Calculated properties

| Formula | Space group | Case | lab value | Functional | Volume [Å3/atom] |
|---|---|---|---|---|---|
| tetragonal YAu$_4$ | I4/m, no. 87 | - | - | r²SCAN | 19.1 |
| tetragonal KCuH$_2$ | I-42d, no. 122 | - | - | r²SCAN | 13.3 |
| CrClF | Pmmn | - | - | r2SCAN+rVV10 | 18.1 |
| NaLi3(SO4)2 | R-3m | - | - | HSE | 9.6 |
| triclinic La$_3$Mn$_2$Ta$_2$O$_{12}$ | P1, no. 1 | - | - | GGA-PBE | 13.5 |
| orthorhombic LiO$_3$ | Imm2, no. 44 | - | volume 9.78 Å³/atom (diffraction) | r2SCAN+rVV10 | 9.4 |
| tetragonal CsV$_2$OS$_2$ | P4/mmm, no. 123 | - | - | r²SCAN | 19.9 |
| orthorhombic KPdTaSe$_3$ | Cmcm, no. 63 | - | - | optB86b-vdW | 22.6 |
| tetragonal Fe$_2$NiPd | P4/mmm, no. 123 | - | - | r²SCAN | 12.5 |
| SrIrAs | P213 | - | - | GGA-PBE | 23.8 |
| rhombohedral RaBa$_2$Ac$_2$Sb$_2$Se$_2$S | R3m, no. 160 | - | - | r2SCAN+rVV10 | 37.3 |
| LuScCo6B4 | P6/mmm | no spin | - | r²SCAN | 10.2 |
| CaUF6 | P-6m2 | - | - | r²SCAN | 12.5 |
| monoclinic Li$_2$ZnO$_2$ | Cm, no. 8 | - | - | HSE | 9.8 |
| orthorhombic Ca$_{11}$La$_7$Os$_2$ | Amm2, no. 38 | - | - | r²SCAN | 39.9 |
| hexagonal KLiBeF$_4$ | P6$_3$, no. 173 | - | - | r2SCAN0 | 13.2 |